1. orthorhombic cesium tetrachlorocuprate(II) (space group #62): BEEF-vdW G (polycrystalline average) 3.94 GPa, E_iso 10.6 GPa, aggregate Poisson's ratio 0.345, elastic stiffness c11 19.9 GPa, elastic stiffness c12 6.2 GPa, elastic stiffness c13 8.6 GPa
2. antifluorite sodium sulphide (space group #225): MS2 G (polycrystalline average) 20.3 GPa, E_iso 49.8 GPa, aggregate Poisson's ratio 0.228, elastic stiffness c11 57.4 GPa, elastic stiffness c12 17.1 GPa, elastic stiffness c13 17.1 GPa [measured: C11 81.4 GPa (antifluorite), C12 33.4 GPa (antifluorite)]
3. tetragonal terbium tetraboride (space group #127): vdW-DF-cx G (polycrystalline average) 147 GPa, E_iso 349 GPa, aggregate Poisson's ratio 0.184, elastic stiffness c11 450 GPa, elastic stiffness c12 81.5 GPa, elastic stiffness c13 38.2 GPa
4. FeAl (space group Pm-3m): r2SCAN G (polycrystalline average) 56.9 GPa, E_iso 146 GPa, aggregate Poisson's ratio 0.280, elastic stiffness c11 114 GPa, elastic stiffness c12 100 GPa, elastic stiffness c13 86.5 GPa [measured: Young's modulus 263 GPa (ordered bcc)]
5. geikielite (magnesium metatitanate): PBEsol G (polycrystalline average) 88.7 GPa, E_iso 227 GPa, aggregate Poisson's ratio 0.280, elastic stiffness c11 329 GPa, elastic stiffness c12 143 GPa, elastic stiffness c13 90.5 GPa
6. alpha-iron(III) oxide: HSE06+D3 G (polycrystalline average) 96.7 GPa, E_iso 254 GPa, aggregate Poisson's ratio 0.313, elastic stiffness c11 379 GPa, elastic stiffness c12 181 GPa, elastic stiffness c13 148 GPa [measured: shear modulus 91 GPa, Young's modulus 275 GPa (hematite), Poisson's ratio 0.28 (hematite, isotropic polycrystalline average), C11 355.9 GPa (single crystal, 298 K, ultrasonic)]
7. rhombohedral bismuth(III) telluride (space group #166): MS2 G (polycrystalline average) 13.1 GPa, E_iso 30.4 GPa, aggregate Poisson's ratio 0.164, elastic stiffness c11 58.7 GPa, elastic stiffness c12 13.9 GPa, elastic stiffness c13 7.4 GPa [measured: shear modulus 18 GPa (polycrystal, 300 K, resonant ultrasound), Young's modulus 32 GPa, C11 68.5 GPa (280 K, ultrasound), C12 21.8 GPa (280 K, ultrasound), C13 27 GPa (280 K, ultrasound)]
8. 3C-silicon carbide (space group #216): OFR2 G (polycrystalline average) 189 GPa, E_iso 439 GPa, aggregate Poisson's ratio 0.161, elastic stiffness c11 389 GPa, elastic stiffness c12 130 GPa, elastic stiffness c13 130 GPa [measured: shear modulus 186 GPa (β), Young's modulus 414 GPa (polycrystal, chemically vapor deposited, fully dense), Poisson's ratio 0.21 (beta, polycrystal, 298 K, CVD), C11 390 GPa (cubic), C12 132 GPa (give or take 10)]
9. spinel zinc thiochromite (space group #227): vdW-DF-cx G (polycrystalline average) 38.7 GPa, E_iso 102 GPa, aggregate Poisson's ratio 0.319, elastic stiffness c11 137 GPa, elastic stiffness c12 72.9 GPa, elastic stiffness c13 72.9 GPa
10. CaTi2O4-type magnesium chromite: r²SCAN+D4 G (polycrystalline average) 108 GPa, E_iso 277 GPa, aggregate Poisson's ratio 0.278, elastic stiffness c11 400 GPa, elastic stiffness c12 127 GPa, elastic stiffness c13 79.6 GPa
11. cubic niobium metal (space group #229): vdW-DF3-opt2 G (polycrystalline average) 24.9 GPa, E_iso 71.4 GPa, aggregate Poisson's ratio 0.434, elastic stiffness c11 254 GPa, elastic stiffness c12 142 GPa, elastic stiffness c13 142 GPa [measured: shear modulus 38 GPa (annealed), Young's modulus 104 GPa (bcc), Poisson's ratio 0.397 (bcc, 298 K), C11 246 GPa (bcc), C12 135 GPa (single crystal, 300 K)]
12. rock-salt CaO (space group Fm-3m): AM05 G (polycrystalline average) 78.3 GPa, E_iso 190 GPa, aggregate Poisson's ratio 0.215, elastic stiffness c11 217 GPa, elastic stiffness c12 58.4 GPa, elastic stiffness c13 58.4 GPa [measured: shear modulus 81.12 GPa (rock salt, 298 K, Hill average of single-crystal constants, pulse ultrasonics), Young's modulus 200 GPa (ceramic), Poisson's ratio 0.22 (polycrystal, 273 K), C11 224 GPa (cubic), C12 62 GPa (200 K)]
13. D88 pentatitanium trisilicide: r2SCAN G (polycrystalline average) 103 GPa, E_iso 250 GPa, aggregate Poisson's ratio 0.218, elastic stiffness c11 301 GPa, elastic stiffness c12 116 GPa, elastic stiffness c13 54.6 GPa [measured: shear modulus 96 GPa (single crystal, Hill average of elastic constants measured by resonance), Young's modulus 268 GPa (nanoindentation), Poisson's ratio 0.22 (hexagonal D88 (Mn5Si3 type), single crystal, derived from measured single-crystal elastic constants), C11 285 GPa (hexagonal Ti5Si3, 298 K), C12 106 GPa (single crystal, rectangular parallelepiped resonance), C13 53.4 GPa (single crystal, rectangular parallelepiped resonance)]
14. alpha-WB (space group I41/amd): rVV10 G (polycrystalline average) 200 GPa, E_iso 502 GPa, aggregate Poisson's ratio 0.252, elastic stiffness c11 549 GPa, elastic stiffness c12 233 GPa, elastic stiffness c13 231 GPa [measured: WB (β, orthorhombic Bf CrB-type, Cmcm): Young's modulus 608 GPa]
15. beta-silver(I) iodide (space group #186): r2SCAN G (polycrystalline average) 4.94 GPa, E_iso 14.0 GPa, aggregate Poisson's ratio 0.419, elastic stiffness c11 35.6 GPa, elastic stiffness c12 26.5 GPa, elastic stiffness c13 24.1 GPa [measured: shear modulus 4.4 GPa (β), Young's modulus 12 GPa (β), Poisson's ratio 0.413 (wurtzite, 298 K, Hill average of measured single-crystal constants, ultrasonic pulse), C11 29.3 GPa (wurtzite, 298 K), C12 21.3 GPa (β, single crystal, 298 K, constant electric field), C13 19.6 GPa (wurtzite, 298 K)]
16. cubic MnKCs2F6: r²SCAN+D3 G (polycrystalline average) 19.5 GPa, E_iso 50.6 GPa, aggregate Poisson's ratio 0.295